Calculated properties

| compound | symmetry | method | remark | result | experimental value |
|---|---|---|---|---|---|
| HfZr2TiO8 | Amm2 | GGA-PBEsol | doubtful | electron band mass 1.33 mₑ | - |
| intermetallic Cu$_2$SnBi | P$\bar{6}$m2, no. 187 | optB88-vdW | - | mean atomic volume 21.3 Å³/atom | - |
| Pb2SnGeS4 | Pm | r2SCAN+rVV10 | - | theoretical minimum direct band gap 1.169 eV | - |
| B2 IrAl | Pm$\bar{3}$m, no. 221 | r²SCAN | doubtful: it includes the strain energy of another functional's geometry | E$_{form}$ -1.06 eV atom⁻¹ | formation enthalpy -185.5 kJ/mol (powder, direct synthesis calorimetry) |